Simulation summary

* hexagonal platinum monogermanide [P6$_{3}$/mmc], on the lattice of PtSn: PET-MAD-S 1.6 (machine-learned potential) (remark: without LO-TO splitting) ω$_{max}$(Γ) 164 cm⁻¹
* beta-elemental tin [I4$_{1}$/amd]: PET-OMAD-S (machine-learned potential) (remark: without LO-TO splitting) ω$_{max}$(Γ) 130 cm⁻¹ [lab value: highest zone-centre phonon 132.5 cm⁻¹ (β-Sn, Γ5 mode, neutron scattering)]
* AlGaP2 [P-4m2]: PET-OMAD-S (machine-learned potential) (remark: without LO-TO splitting) ω$_{max}$(Γ) 426 cm⁻¹
* ZrPtSi [F-43m]: PET-OMAD-S (machine-learned potential) (remark: without LO-TO splitting) ω$_{max}$(Γ) 269 cm⁻¹
* trigonal Nb$_{4}$Si$_{2}$CN [P$\bar{3}$m1]: DFT-PBEsol (remark: without LO-TO splitting) ω$_{max}$(Γ) 620 cm⁻¹
* gamma-TiAl [P4/mmm], at 6 GPa: DFT (LDA) (remark: without LO-TO splitting) ω$_{max}$(Γ) 345 cm⁻¹
* fluorite-type copper dialuminide [Fm$\bar{3}$m]: DFT-PBEsol (remark: without LO-TO splitting) ω$_{max}$(Γ) 289 cm⁻¹
* L12 ScAl3 [Pm-3m], at 10 GPa: PBE+D2 (remark: without LO-TO splitting) ω$_{max}$(Γ) 377 cm⁻¹
* wurtzite cadmium(II) telluride: DFT-PBEsol (remark: without LO-TO splitting) ω$_{max}$(Γ) 145 cm⁻¹ [lab value: CdTe (F-43m): highest zone-centre phonon 141 cm⁻¹ (Raman scattering)]
* trigonal ordered AlAs$_{0.75}$Sb$_{0.25}$ [P3m1]: GFN1-xTB (tight binding) (remark: without LO-TO splitting) ω$_{max}$(Γ) 403 cm⁻¹
* MgAgAs-type LuPtSb: DFT-PBEsol (remark: without LO-TO splitting) ω$_{max}$(Γ) 148 cm⁻¹
* cubic gallium monophosphide: DFT-PBEsol (remark: without LO-TO splitting) ω$_{max}$(Γ) 357 cm⁻¹ [lab value: highest zone-centre phonon 365 cm⁻¹ (zincblende, quoted experimental phonon frequency)]
* TaVMoP3 [P3m1]: DFT-PBEsol (remark: without LO-TO splitting) ω$_{max}$(Γ) 433 cm⁻¹
* orthorhombic Nb$_{2}$TiC$_{3}$ [Immm]: PET-OMAD-S (machine-learned potential) (remark: without LO-TO splitting) ω$_{max}$(Γ) 631 cm⁻¹
* cubic Ti$_{4}$CN$_{3}$ [Pm$\bar{3}$m]: PET-OMAD-S (machine-learned potential) (remark: without LO-TO splitting) ω$_{max}$(Γ) 639 cm⁻¹
* trigonal IrRhPt$_{2}$ [P3m1]: DFT-PBEsol (remark: without LO-TO splitting) ω$_{max}$(Γ) 228 cm⁻¹
* fluorite-type platinum dialuminide, at 1.5 GPa: EAM (force field) (remark: without LO-TO splitting) ω$_{max}$(Γ) 252 cm⁻¹
* wurtzite aluminium nitride [P6$_{3}$mc], -3% uniaxial strain along [1-100]: DFT-PBEsol (remark: without LO-TO splitting) ω$_{max}$(Γ) 724 cm⁻¹ [lab value: AlN (F-43m): highest zone-centre phonon 646 cm⁻¹ (film, infrared spectroscopic ellipsometry)]
* zincblende indium monophosphide [F$\bar{4}$3m], +1% uniaxial strain along [111]: PET-OMat-S+D3(BJ) (machine-learned potential) (remark: without LO-TO splitting) ω$_{max}$(Γ) 295 cm⁻¹ [lab value: unstrained InP (zinc blende (B3), F-43m): highest zone-centre phonon 306.9 cm⁻¹ (confocal micro-Raman)]
* Heusler HfPd$_{2}$Al [Fm$\bar{3}$m], at 8 GPa: DFT (LDA) (remark: without LO-TO splitting) ω$_{max}$(Γ) 265 cm⁻¹
* Ag2CuAl [P3m1]: DFT-PBEsol (remark: without LO-TO splitting) ω$_{max}$(Γ) 303 cm⁻¹
* rocksalt zirconium(IV) carbide, at 12 GPa: DFT-PBEsol (remark: without LO-TO splitting) ω$_{max}$(Γ) 482 cm⁻¹ [lab value: ZrC (Fm-3m) at ambient pressure: zone-centre TO phonon 13 THz (zone-centre optical mode, TO and LO not distinguished)]
* L12 ScPt3 [Pm-3m]: DFT-PBEsol (remark: without LO-TO splitting) ω$_{max}$(Γ) 234 cm⁻¹
* trigonal SrAl$_{2}$Si$_{2}$ [P$\bar{3}$m1]: DFT-PBEsol (remark: without LO-TO splitting) ω$_{max}$(Γ) 370 cm⁻¹